First-principles data

formula & space group & case & functional & remark & result & experiment \\
\hline
Co3MnF12 & P-1 & - & r²SCAN+U & - & average volume per atom 11.9 Å^3/atom & - \\
YNb3C3 & No. 1 & - & DFT (PBEsol) & - & average volume per atom 13.5 Å^3/atom & - \\
Au4MoTe4 & No. 147 & - & r²SCAN+rVV10 & - & total magnetic moment per atom 0.00 Bohr magnetons per atom & - \\
Pt2InGe & No. 31 & - & r2SCAN meta-GGA & - & total magnetic moment per atom 0.00 Bohr magnetons per atom & - \\
Li2Mn3GeO6 & No. 162 & - & r²SCAN+U & - & magnetization allowing for noncollinear spins 0.00 T; net moment per magnetic atom from an unconstrained noncollinear calculation 0.00 μ_B & - \\
NbMo6S8 & No. 148 & - & r2SCAN meta-GGA & - & bulk modulus B 105 GPa & - \\
Al4Nb3O13F & No. 143 & - & G0W0 with the Bethe-Salpeter equation (from r²SCAN) & - & lowest direct exciton energy (G0W0+BSE) 4.33 eV; calculated Eb of the optical-gap exciton 1.23 eV & - \\
L10 NiCu & - & - & DFT (PBEsol) & - & density 9.42 g/cm³; N(EF) 1.08 per eV per atom & - \\
Cr6PdGa4 & No. 123 & - & r2SCAN meta-GGA & - & ΔEf -0.14 eV/atom & - \\
N-phase sodium niobate & - & - & r2SCAN meta-GGA & - & average volume per atom 12.0 Å^3/atom & volume 11.93 Å³/atom (84 K, diffraction) \\
V2SiO4 & Imma & - & r²SCAN+U & - & ΔEf -2.59 eV/atom & - \\
Nb12CrGa5C6 & No. 189 & double counting: fixed, bands: r2scan, kelvin: 600 & r²SCAN+DMFT at 600 K with a fixed double counting, paramagnetic & - & gap in the paramagnetic DMFT spectral function 0.0 eV; equal-time local moment from DMFT 2.72 μ_B & - \\
LiSm2YTe5 & No. 36 & - & r2SCAN meta-GGA & - & ΔEf -1.61 eV/atom & - \\
Ti2VMoTe5 & I4mm & - & r²SCAN+rVV10 & - & average volume per atom 23.3 Å^3/atom & - \\
KMnMoO4F & No. 15 & - & r2SCAN meta-GGA & - & ΔEf -2.33 eV/atom & - \\
ZrTi3CrMn3Fe4 & No. 6 & - & r2SCAN meta-GGA & - & rigidity modulus 82 GPa; modulus of elasticity 195 GPa & - \\
Cu3MgAl2O6 & No. 12 & double counting: following, bands: pbesol, kelvin: 600 & PBEsol+DMFT at 600 K, paramagnetic & - & gap in the paramagnetic DMFT spectral function 0.0 eV; correlation-induced mass enhancement calculated with DMFT 1.80; DMFT electronic specific heat coefficient per formula unit 11.9 mJ/(mol K²); maximum single-axis long-lived local moment of the paramagnetic phase from DMFT 0.24 μ_B; largest DMFT instantaneous on-site magnetic moment (z component) 0.72 μ_B & - \\
manganese diboride & No. 191 & - & revTPSS & - & density 5.66 g/cm³; N(EF) 0.14 per eV per atom & density 5.37 g/cm³ (X-ray density) \\
PNO5 & P212121 & - & r²SCAN+rVV10 & - & average volume per atom 12.2 Å^3/atom & - \\
SrHf2CoP4 & No. 166 & - & r2SCAN meta-GGA & - & average volume per atom 19.2 Å^3/atom & - \\
Fe2Au5As3 & No. 6 & - & r²SCAN+rVV10 & - & average volume per atom 16.1 Å^3/atom & - \\
NaAlVO4F & No. 15 & - & G0W0 with the Bethe-Salpeter equation (from r²SCAN) & estimated for the indirect exciton, with the direct one at 3.76 eV & calculated optical energy gap from BSE on top of G0W0 3.61 eV & - \\
Zn2ScAlS5(11-20) surface & No. 160 & - & r²SCAN+rVV10 & - & surface energy per unit area 0.70 J/m^2 & - \\
Mn4OsPd3 & No. 107 & - & r2SCAN meta-GGA & - & largest site-resolved magnetic moment 4.10 μ_B; net magnetization 0.00 T; absolute spin polarisation at the Fermi level 0.00 %; magnetic energy difference ΔE = E_other − EFM (lowest-energy other order) -187 meV per magnetic atom & - \\
VSb2Se7 & No. 12 & - & r²SCAN+rVV10 & the magnetic order is undecided & total magnetic moment per atom 0.00 Bohr magnetons per atom & - \\
Mg7Sc5Ti6S24 & No. 164 & - & r2SCAN meta-GGA & - & average volume per atom 20.6 Å^3/atom & - \\
Mg5CBi2 & C2/m & - & r²SCAN+rVV10 & - & ΔEf -0.16 eV/atom & - \\
ScRuN & No. 51 & - & r2SCAN meta-GGA & - & ΔEf -1.39 eV/atom & - \\
Ba2Hg6ScCr3Os4O24 & No. 148 & - & r²SCAN+rVV10 & - & rigidity modulus 77 GPa; modulus of elasticity 205 GPa & - \\
zinc metasilicate & No. 119 & - & HSE06 hybrid DFT & - & calculated minimum vertical gap between the valence and conduction bands 5.35 eV & - \\
Sn2Sb2O6(C2O4) & No. 12 & - & r²SCAN+U+rVV10 & - & ΔEf -1.47 eV/atom & - \\
GeReS3 & No. 14 & - & r2SCAN meta-GGA & - & total magnetic moment per atom 0.00 Bohr magnetons per atom & - \\